Computed values

- platinum: WC+SOC mean density of states in a window of roughly ±0.4 eV centred on E_F 1.371 states/eV per atom
- TaAl3 (P4/mmm): PBEsol volume per atom 16.4 Å³/atom; vs measured: TaAl3 (I4/mmm): volume 15.75 Å³/atom (293 K, diffraction)
- Au5Nb3 (#229): LDA volume per atom 17.2 Å³/atom
- PbSb2O6-type strontium metaantimonate: PBE volume per atom 15.1 Å³/atom; vs measured: volume 14.35 Å³/atom (294 K, diffraction)
- AsGaN2 (#115): PBEsol theoretical energy band gap 0.00 eV
- In2Ti (#139): PBE (remark: doubtful) mean density of states in a window of roughly ±0.2 eV centred on E_F 0.529 states/eV per atom
- rocksalt barium monotelluride, +2% biaxial strain in the (001) plane, other dimensions held: WC (remark: doubtful) conduction-band effective mass 0.36 m₀
- vacancy-ordered double perovskite cesium hexabromostannate(IV): PBEsol bulk modulus K 11 GPa; vs measured: bulk modulus 11 GPa (powder, synchrotron X-ray diffraction to 20 GPa)
- Ga3NP2 (#119): PET-OMat-S (machine-learned potential) orientation-averaged phonon thermal conductivity at 300 K 27.46 W/m·K, 300 K lattice thermal conductivity (LTC) transverse to the c axis 29.02 W/m·K, average κ_L at 300 K (isotopically pure) 28.21 W/m·K
- cristobalite-type boron orthophosphate: r2SCAN theoretical direct band gap 8.292 eV
- w-boron nitride (#186), +0.8% biaxial strain in the (11-20) plane: mBJ conduction-band effective mass 0.44 m₀
- Ru2W (#139): PBEsol mean density of states in a window of roughly ±0.2 eV centred on E_F 1.210 states/eV per atom, mean magnitude of the group velocity on the Fermi surface 4.310 10⁵ m/s, ħω_p (directional average) 7.580 eV, unscreened plasma energy in the basal plane 8.017 eV, ω_p ∥ c 6.618 eV, direction-averaged resistivity scaling figure of merit (ρ_0λ) 4.784 10⁻¹⁶ Ω m²
- zinc-blende ZnS (F-43m): SevenNet-0 (machine-learned potential) volume per atom 20.2 Å³/atom; vs measured: volume 19.84 Å³/atom (diffraction)
- columbium, -3% uniaxial strain along [110], other dimensions held: LDA mean density of states in a window of roughly ±0.2 eV centred on E_F 1.480 states/eV per atom, mean magnitude of the group velocity on the Fermi surface 5.700 10⁵ m/s
- AlGaP2 (#115), +3.6% biaxial strain in the (110) plane: LDA conduction-band effective mass 0.33 m₀
- hexagonal Na3P (P63/mmc): PBEsol (remark: without LO-TO splitting) highest phonon wavenumber at q = 0 (without LO–TO splitting) 234 cm^-1